With TM, we obtain for A15 Mo3Sn [Pm-3n, no. 223] a calculated band gap E_g of 0.0 eV.
Calculations on SrLaAgSe3 [Cmcm] with r2SCAN yield a calculated band gap E_g of 2.0 eV.
With rMS-RPBEl, we obtain for BCaNPt [P4/nmm, no. 129] a calculated band gap E_g of 0.0 eV.
With DD-RSH-CAM+SOC, we obtain for BaF6Sn [R-3m, no. 166] a calculated band gap E_g of 11.9 eV.
With HISS, we obtain for AlBa2Ge [R3m, no. 160] a calculated band gap E_g of 0.0 eV.
With HSE06, we obtain for PbS4Sn2Zn [Cm, no. 8] a calculated band gap E_g of 1.6 eV.
With vdW-DF-cx, we obtain for LaHfSbO6 [P312] a calculated band gap E_g of 2.9 eV.
As measured, In0.5Al0.5N (alloy, wurtzite, P63mc) has an optical gap of 2.56 eV (film, sputtered on sapphire, degenerate n-type 10^20-10^21 cm-3, Burstein-Moss shifted). With HSE06, we obtain for ordered In0.5Al0.5N [R3m, no. 160] (-1.5% (10-10) biaxial strain) a calculated band gap E_g of 2.0 eV.
In the lab, unstrained InSe (P-6m2) shows a band gap of 1.31 eV (4 K, near-band-edge photoluminescence peak). Calculations on ε-InSe (-1.2% (0001) biaxial strain) with vdW-DF3-opt2 yield a calculated band gap E_g of 0.5 eV.
With PBEsol, we obtain for Hg2S2SeTeZn2 [Pm, no. 6] a calculated band gap E_g of 0.0 eV.
Calculations on La3LuS4 [Cmmm, no. 65] with PBEsol yield a calculated band gap E_g of 0.0 eV.
Calculations on AlAsIn2N2 [P3m1, no. 156] (constrained to the In2AlN2P lattice) with r²SCAN+SOC yield a calculated band gap E_g of 0.0 eV.
As measured, FeSe2 (Pnnm) has a band gap of 0.9 eV. With HSE06, we obtain for marcasite-type FeSe2 [Pnnm, no. 58] a calculated band gap E_g of 1.6 eV.
Calculations on AgAlPbTe3 [Cm, no. 8] with r²SCAN0 yield a calculated band gap E_g of 2.4 eV.
Calculations on CdHg4Mg2Se7 [R3m, no. 160] with HSE12s yield a calculated band gap E_g of 0.7 eV.
With PBEsol, we obtain for ilmenite-type ZnSiO3 [R-3] (at 10 GPa) a calculated band gap E_g of 4.4 eV.
Calculations on AgCl4Cu3 [I-42m, no. 121] (biaxially strained by +1.6% in the (001) plane, cell otherwise fixed) with evGW@r²SCAN yield a calculated band gap E_g of 2.2 eV.
With DSH+SOC, we obtain for N2S2SeY4 [C2/m, no. 12] a calculated band gap E_g of 2.8 eV.
Calculations on Ni3Sn-type Al3La with HISS yield a calculated band gap E_g of 0.0 eV.
In experiments on Cd0.5Zn0.5Se (alloy, F-43m), the band gap is 2.1 eV (experimental value quoted from Adachi's 2009 compilation). Calculations on ordered Cd0.5Zn0.5Se [Pmc21, no. 26] with r²SCANh yield a calculated band gap E_g of 2.0 eV.
With HSEsol, we obtain for CaNb2O6 [C2/m, no. 12] (+0.5% (001) biaxial strain) a calculated band gap E_g of 5.3 eV.
With evGW0@r²SCAN, we obtain for Al2BGa3P6 [P3m1, no. 156] a calculated band gap E_g of 1.7 eV.
With GW (G0W0 from r²SCAN), we obtain for ordered In0.25Al0.75N [P3m1, no. 156] (pressure: 4 GPa) a calculated band gap E_g of 2.9 eV.
Calculations on AsGa6N4P [P3m1, no. 156] with r2SCAN yield a calculated band gap E_g of 0.0 eV.